Simulation summary

Compound; Symmetry; Case; measured; Method; Result
monoclinic AgZnInSe3; No. 8; (010) slab, 8.3 Å film; -; sX-LDA; computed minimum direct energy gap 1.967 eV
ReTe2; P-1; sheet, 2 layers; -; HSE12; computed minimum direct energy gap 1.585 eV
monoclinic AlNbO4; -; (001) slab, 18.5 Å film; -; HSE06@PBE; computed minimum direct energy gap 5.375 eV
rhombohedral ordered Cd0.8Hg0.2S0.4Se0.6; No. 160; (11-20) slab, 6.4 Å film; -; BLYP; computed minimum direct energy gap 1.531 eV
ScNbO4; C2/c; -; ScNbO4 (monoclinic wolframite-type, P2/c): band gap = 4.8 eV (powder, UV-vis diffuse reflectance); HISS; computed minimum direct energy gap 5.965 eV
trigonal CaSnTeO6; No. 149; (11-20) slab, 7.9 Å film; -; hybrid DFT (HSE06); computed minimum direct energy gap 3.150 eV
Al2TeSe4; I4/m; -; -; hybrid DFT (HSE06); computed minimum direct energy gap 2.716 eV
tetragonal AgCd2AlO4; No. 121; (100) slab, 12.6 Å film; -; hybrid DFT (HSE06); computed minimum direct energy gap 1.440 eV
monoclinic InGa2Te3; No. 8; nanosheet, 2 layers; -; HSEsol+SOC; computed minimum direct energy gap 1.800 eV
orthorhombic Cu2ZnGeS2Se2; No. 31; (010) slab, 13.2 Å film; Cu2ZnGeS2Se2 (alloy, I-4): band gap = 1.69 eV (film, external quantum efficiency edge); DFT (PBEsol); computed minimum direct energy gap 0.599 eV
Sn2Te5; C2/m; (100) surface, 11.7 Å film; -; HISS; computed minimum direct energy gap 1.535 eV
cubic Rb3CoH6; No. 225; (110) slab, 8.9 Å film; -; HISS+SOC; computed minimum direct energy gap 3.507 eV
monoclinic Mo3S3SeTe2; No. 8; nanosheet, 2 layers; -; HSE12s; "computed minimum direct energy gap 0.923 eV; reciprocal of the direction-averaged inverse hole effective mass 0.728 m_e"
Na2PtI6; R-3; -; -; DFT-LDA; computed minimum direct energy gap 1.182 eV
trigonal ordered K0.5Na0.5CuTe; No. 164; -; -; HISS; "computed minimum direct energy gap 2.065 eV; reciprocal of the direction-averaged inverse hole effective mass 0.260 m_e"
Ag2HgI4; I-42m; -; Ag2HgI4 (I-4): band gap = 2.45 eV (nanostructure, diffuse reflectance); DFT-LDA; computed minimum direct energy gap 1.126 eV